According to r²SCAN+rVV10, monoclinic F8 Ge2 Sn1 in C2/m has an E_f of -2.43 eV atom⁻¹.
At the HSE06 level, triclinic In3 Lu3 Se4 Te2 in P1 shows a calculated energy band gap of 1.29 eV.
At the PBEsol level, the neutral As vacancy (site 3 of 3) in monoclinic ordered InP₀.₁₂₅As₀.₃₇₅Sb₀.₅ in Pm (32-atom cell) shows a calculated energy gap between occupied and unoccupied states of 0.000 eV.
When GaTe (P63/mmc) is measured, the smallest direct gap is 1.45 eV (film, optical transmission). According to LDA, a two-dimensional structure of rhombohedral GaTe (gallium(II) telluride) in R3̄m (3 layers) has a calculated smallest direct gap of 0.826 eV.
At the r2SCAN level, Hf2ZrTl6Ga3 in Fmmm shows a volume per atom of 21.7 Å³ per atom.
At the HSE06 level, Ca at the La position in cubic La4 Sn3 in I4̄3d (12.5% Ca) shows a density of states N(E) averaged over approximately EF ± 0.4 eV of 0.531 states/eV per atom.
According to HISS, the (010) surface of Zn3SSe2 in Cc (11.8 Å film) has a calculated smallest direct gap of 3.358 eV.
According to HSE12, tetragonal As2 La1 Ni1 in P4/nmm has a calculated energy band gap of 0.00 eV.
According to BLYP, the (100) surface of LaNi2SbN in Cmcm (3.8 Å film) has a density of states N(E) averaged over approximately EF ± 0.2 eV of 0.573 states/eV per atom.
According to HSE12s, tetragonal Fe1 Pd3 Ti4 (110) in P4/mmm (6.0 Å film) has a calculated energy band gap of 0.00 eV.
According to HSE03, tetragonal Al3 Cu1 Ni2 (110) in P4/mmm (4.1 Å film) (remark: doubtful: it includes the strain energy of another functional's geometry) has a γ_surf of 1.51 J/m^2.
According to OFR2, tetragonal Cd1 Ge1 Na2 O4 in I4̄ has a calculated energy band gap of 2.15 eV.
At the PBEsol level, Se at the Si position in zinc orthosilicate-V in Imma (1 in 4) shows a cell parameter a of 5.735 angstrom, a unit cell dimension b of 12.13 angstrom, a c of 8.281 angstrom, a mean dopant-site bond length (CN = 4) of 1.906 angstrom and a per-atom volume change ΔV/V0 of 3.521 %.
According to PET-OMat-S (machine-learned potential), monoclinic Ca1 Ga4 in C2/m (remark: doubtful) has a volume per atom of 20.9 Å³ per atom.
At the HSE06 level, monoclinic In1 Pt2 Sr2 (100) in C2/c (5.0 Å film) (remark: doubtful) shows a density of states N(E) averaged over approximately EF ± 0.2 eV of 0.502 states/eV per atom.
Experiment gives LaVO4 (P21/c) an optical gap of 3.4 eV (roughly, from a Tauc plot that assumes an indirect gap, at room temperature, by diffuse reflectance, on a polycrystal). At the PBEsol level, Pd at the vanadium position in t-lanthanum orthovanadate (1 in 6) shows a calculated largest spacing between adjacent energy levels near the Fermi level of 1.095 eV and a calculated energy gap between occupied and unoccupied states of 0.486 eV.
According to rVV10, the neutral S vacancy (next to 2 Ti and 1 V) in orthorhombic Mo1 S8 Ti1 V2 in Pmm2 (24-atom cell) has a density of states N(E) averaged over approximately EF ± 0.4 eV of 0.521 states/eV per atom, a spin polarization around the Fermi energy of 0.08 %, a total spin moment ms of the cell of 1.079 Bohr magnetons and a largest on-site spin moment of 0.412 Bohr magnetons.
At the PBEsol level, tetragonal Bi4 Rh1 in P4/nbm shows a lowest optical-branch frequency at the BZ center (negative for an imaginary mode) of 48.97 cm-1.
According to PBEsol, the (100) surface of Ag2Al in P4/nmm (5.7 Å film) (remark: doubtful) has a workfunction of 4.47 eV.
At the r²SCAN+D3(BJ) level, monoclinic Ca1 P1 S3 in C2/m (remark: doubtful) shows a me* of 0.74 m₀.
According to PET-OMAD-S (machine-learned potential), Zr at the Pd position in L12 Pd₃Sn in Pm3̄m (1 in 24) has an energy of substitution of -0.54 eV.
According to HSE06, the neutral Mg vacancy (next to 6 Mg and 8 Rh) in orthorhombic Mg2 Rh3 Si1 in Cmmm (36-atom cell, from the pure elements) (remark: doubtful: it includes the strain energy of another functional's geometry) has an energy of formation of 3.64 eV.
At the LDA level, monoclinic Pb1 Te4 Y2 (001) in C2/m (6.8 Å film) (remark: doubtful: it includes the strain energy of another functional's geometry) shows a γ_surf of 0.61 J/m^2.
At the r2SCAN level, Pd at the Cu position in cubic Cu1 In1 Mg1 Pt1 in F4̄3m (1 in 8) shows a density of states N(E) averaged over approximately EF ± 0.4 eV of 0.299 states/eV per atom.